First-principles data

Hg<sub>2</sub>PbSeTe<sub>2</sub> (space group #139)
functional: r²SCAN
enthalpy of formation: -0.23 eV/atom

Ta<sub>2</sub>CrRu intermetallic (space group #123)
functional: optB86b-vdW
density of states within about 0.2 eV of the Fermi energy: 0.373 states/eV per atom
average Fermi velocity: 3.793 10⁵ m/s

CoPdAu<sub>2</sub>In intermetallic (space group #156), ε_[0001] = +1%, uniaxial
functional: HSE
average volume per atom: 18.6 Å3/atom

Zr3MoCo2Cu2 (space group P4mm)
functional: GGA-PBEsol
lowest optical-branch frequency at the BZ center (negative for an imaginary mode): 47.70 1/cm

Cu2SO3 (space group P21/c), +0.8% biaxial strain in the (010) plane
functional: r²SCAN
electron effective mass m*: 1.91 m₀

lead aluminum sulfide PbAl<sub>2</sub>S<sub>4</sub> (space group #97)
functional: HSE
average volume per atom: 23.2 Å3/atom

NbPd2 (space group Immm), at 9 GPa
functional: HSE
average volume per atom: 14.9 Å3/atom

WRuCu intermetallic (space group #107)
functional: RPA@r2SCAN
enthalpy of formation: 0.20 eV/atom

Hf5Au3 (space group P4/mmm)
functional: GGA-PBEsol
average volume per atom: 19.7 Å3/atom

W4Ir2PtAg (space group Pmm2), -0.5% biaxial strain in the (001) plane
functional: GGA-PBEsol
calculated band gap E<sub>g</sub>: 0.00 eV

O'3-NaNiO2 (space group C2/m), -0.75% biaxial strain in the (001) plane
functional: r²SCAN
a-axis lattice constant: 5.285 angstrom
b: 2.807 angstrom
c: 5.552 angstrom
density ρ: 4.893 g cm⁻³
mean nearest-neighbour distance: 1.996 angstrom
shortest center-to-vertex distance in the Na coordination polyhedron: 2.299 angstrom
measured: NaNiO2 (C2/m): a = 5.321, b = 2.844, c = 5.582 Å (powder diffraction, on the paper's own axes); unstrained NaNiO2 (monoclinic low-temperature form, C2/m): density = 4.72 g/cm³

Nb4W2Mo3 (space group P-3m1), -0.5% biaxial strain in the (0001) plane
functional: r²SCAN
remark: doubtful
density of states within about 0.2 eV of the Fermi energy: 0.544 states/eV per atom

magnesium cadmium zinc selenide Mg<sub>2</sub>Cd<sub>2</sub>ZnSe<sub>5</sub> (space group #160)
functional: MACE-MPA-0 (machine-learned potential)
VRH shear modulus G: 25.99 GPa
VRH Young's modulus: 68.46 GPa
elastic constant C<sub>11</sub>: 94.85 GPa
elastic constant C<sub>12</sub>: 51.12 GPa
elastic constant C<sub>13</sub>: 40.93 GPa
elastic constant C<sub>33</sub>: 104.9 GPa

Al<sub>4</sub>As<sub>2</sub>GaInP<sub>4</sub> (space group #8)
functional: r²SCAN
shortest center-to-vertex distance in the Al coordination polyhedron: 2.343 angstrom
longest center-to-vertex distance in the Al coordination polyhedron: 2.475 angstrom

Fe<sub>5</sub>Pb intermetallic (space group #65)
functional: MVS
calculated band gap E<sub>g</sub>: 0.00 eV

carbon disulfide (space group #136)
functional: RPA@r2SCAN
enthalpy of formation: 0.21 eV/atom